Compound; Space group; Functional; Result; measured
NaZnSiO4H; P2_12_12_1; r2SCAN shifted to the HSE06 gap; "static index of refraction (electronic only) 1.58; high-frequency dielectric constant 2.51; real refractive index (589 nm) 1.60; long-wavelength Δn 0.015; double refraction for 589 nm light 0.016; Vd 61"; -
PbSO3; Pnma; r2SCAN shifted to the HSE06 gap with spin–orbit coupling; "static index of refraction (electronic only) 2.07; high-frequency dielectric constant 4.28; real refractive index (589 nm) 2.13; long-wavelength Δn 0.025; double refraction for 589 nm light 0.036; Vd 24"; PbSO3 (P21/m): refractive index 2.052 (at 589 nm, immersion liquids)
MoTl2SCl5; I4mm; r2SCAN+U+rVV10 shifted to the HSE06 gap; "static index of refraction (electronic only) 2.32; high-frequency dielectric constant 5.40; real refractive index (589 nm) 2.64; long-wavelength Δn 0.337; double refraction for 589 nm light 0.664; direct optical absorption onset E_onset at 1 μm⁻¹ 2.22 eV"; -
Ti4Fe6O15; P-1; r2SCAN+U shifted to the HSE06 gap; "static index of refraction (electronic only) 2.41; high-frequency dielectric constant 5.82; real refractive index (589 nm) 2.41; long-wavelength Δn 0.201; double refraction for 589 nm light 0.227; direct optical absorption onset E_onset at 1 μm⁻¹ 1.36 eV"; -